Calculated properties

When Nb6WC2N5 in P3m1 (+1.5% biaxial strain in the (0001) plane) is calculated with DFT (PBEsol), the DOS within ~0.4 eV of E$_{F}$ is 0.306 states/eV per atom, the strain energy is 10.48 meV per atom and the mean in-plane stress (negative in compression) is 10.43 GPa.
When Ga2S3 in R-3c is calculated with PBE0@PBE, the calculated bandgap is 2.2 eV. In experiments on Ga2S3 (Cc), the band gap is 3.2 eV.
We ran r2SCAN meta-GGA on ThPb$_{2}$ in P4/nmm, #129 and found that its mean atomic volume is 31 Å³ per atom.
When Sb$_{3}$B$_{5}$N$_{8}$ in Pmm2, #25 is calculated with r²SCAN+rVV10 (remark: doubtful: it includes the strain energy of another functional's geometry), the formation enthalpy is 0.0 eV/atom.
We ran DFT (PBEsol) on Sb$_{4}$SeS in Pc, #7 and found that its density ρ is 6.442 g/cm^3, its mean nearest-neighbour (NN) spacing is 2.695 Å, its lattice parameter a is 6.963 Å, its unit-cell parameter b is 11.46 Å, its cell length c is 4.029 Å and its β angle of the conventional unit cell is 106.4 deg.
We ran DFT (PBEsol) on C14 ScFe2 in P63/mmc (-1% biaxial strain in the (0001) plane) and found that its strain perpendicular to the (0001) plane is 0.601 %.
When Ge$_{2}$Au$_{2}$Te$_{5}$ in P$\bar{3}$m1, #164 is calculated with PET-OMat-S (machine-learned potential) (remark: doubtful: it includes the strain energy of another functional's geometry), the formation enthalpy is -0.1 eV/atom.
We ran rev-vdW-DF2 on CuVP$_{2}$S$_{6}$ in C2, #5 and found that its DOS within ~0.2 eV of E$_{F}$ is 0.495 states/eV per atom, its spin polarisation of the electronic states near the Fermi level is 98.46 % and its max. atomic spin moment m$_{s}$ is 1.878 μB.
We ran DFT (PBE) on Co$_{2}$NCl in P3m1, #156 (remark: doubtful) and found that its DOS within ~0.2 eV of E$_{F}$ is 0.953 states/eV per atom, its avg. Fermi velocity v$_{F}$ is 1.453 10⁵ m/s, its spin polarisation of the electronic states near the Fermi level is -30.07 % and its max. atomic spin moment m$_{s}$ is 1.729 μB.
When Ni is calculated with DFT-LDA, the elastic constant C$_{12}$ is 214.2 GPa, the elastic constant C$_{44}$ is 157.9 GPa, the max. atomic spin moment m$_{s}$ is 0.618 μB, the Hill-averaged Poisson ratio is 0.310, the polycrystalline longitudinal sound velocity is 6.486 km/s and the transverse wave speed c$_{T}$ in a polycrystalline solid is 3.401 km/s. Experimentally, it has a C12 of 150 GPa (fcc, single crystal, 300 K), a C44 of 124.7 GPa (cubic, single crystal, 298 K), an ordered moment of 0.6 μB (for Ni, reduced to saturation at 0 K), a Poisson's ratio of 0.31 (293 K), a longitudinal speed of sound of 6040 m/s (298 K) and a transverse speed of sound of 2.96 km/s (293 K, isotropic solid).
When HfTa$_{2}$Ge$_{6}$ in C222, #21 is calculated with DFT (PBEsol), the DOS within ~0.2 eV of E$_{F}$ is 0.245 states/eV per atom.
When HfNb$_{5}$N$_{6}$ in P$\bar{6}$m2, #187 (-1.2% strain applied along the [11$\bar{2}$0] axis) is calculated with MACE-MPA-0 (machine-learned potential), the strain energy is 2.293 meV per atom and the applied uniaxial stress (σ > 0 for tension) is -5.625 GPa.
We ran r2SCAN meta-GGA on Ta$_{3}$Al$_{5}$ in Pmmm, #47 (+4.5% shear, axes [010] and [001]) and found that its calculated bandgap is 0.0 eV.
When MgCd$_{2}$Zn$_{3}$Se$_{6}$ in P31m, #157 (+2.4% strain applied along the [1$\bar{1}$00] axis) is calculated with DFT-LDA, the hole effective mass m$_{h}$* harmonically averaged over directions is 0.259 m0, the strain energy is 2.399 meV per atom and the applied uniaxial stress (σ > 0 for tension) is 1.330 GPa.
We ran MACE-MPA-0+D3(BJ) (machine-learned potential) on Mn$_{2}$SeTe in C222, #21 (+2% strain applied along the [001] axis) (remark: doubtful) and found that its strain energy is 0.988 meV per atom and its applied uniaxial stress (σ > 0 for tension) is 0.569 GPa.
We ran DFT-LDA on MoAg in Cmmm, #65 (+2% strain applied along the [001] axis) and found that its lowest ω$_{opt}$(Γ) (< 0 if imaginary) is 68.90 1/cm.
When HgZn$_{3}$Se$_{2}$Te$_{2}$ in P3m1, #156 ((0001) plane strained biaxially by -1.5%) is calculated with DFT (PBE), the strain energy is 4.000 meV per atom and the mean in-plane stress (negative in compression) is -1.331 GPa.
When Nb7CrN8 in P-3m1 is calculated with DFT (PBE) (remark: doubtful: it includes the strain energy of another functional's geometry), the formation enthalpy is -0.9 eV/atom.
We ran r²SCAN+D3(BJ) on HfPtSe2Te2 in P2/m (at 2 GPa) and found that its lattice parameter a is 6.305 Å, its unit-cell parameter b is 3.807 Å, its cell length c is 6.644 Å, its density ρ is 8.681 g/cm^3, its mean nearest-neighbour (NN) spacing is 2.624 Å and its smallest first-neighbour distance of selenium is 2.560 Å.
We ran AM05 on ScWPt$_{2}$ in Amm2, #38 (remark: doubtful: it includes the strain energy of another functional's geometry) and found that its formation enthalpy is -0.6 eV/atom.
We ran DFT (PBE) on Sn$_{7}$Ge$_{3}$Si$_{2}$ in P3m1, #156 (uniaxial ε_[1$\bar{1}$00] = -2.4%, ε$_{⊥}$ = 0) and found that its strain energy is 3.815 meV per atom and its applied uniaxial stress (σ > 0 for tension) is -1.781 GPa.
When a sheet of HfZrSn2Te8 is calculated with r2SCAN meta-GGA, the DOS within ~0.2 eV of E$_{F}$ is 0.264 states/eV per atom.
When WMo4As4P in Cm (+0.8% biaxial strain in the (001) plane) is calculated with DFT (PBEsol), the lattice parameter a is 14.50 Å, the unit-cell parameter b is 3.318 Å, the cell length c is 6.565 Å, the density ρ is 9.509 g/cm^3, the mean nearest-neighbour (NN) spacing is 2.492 Å and the smallest first-neighbour distance of phosphorus is 2.447 Å.
We ran PBE+U on Gd$_{3}$Co$_{2}$Sn$_{7}$ in P$\bar{1}$, #2 and found that its max. atomic spin moment m$_{s}$ is 6.940 μB.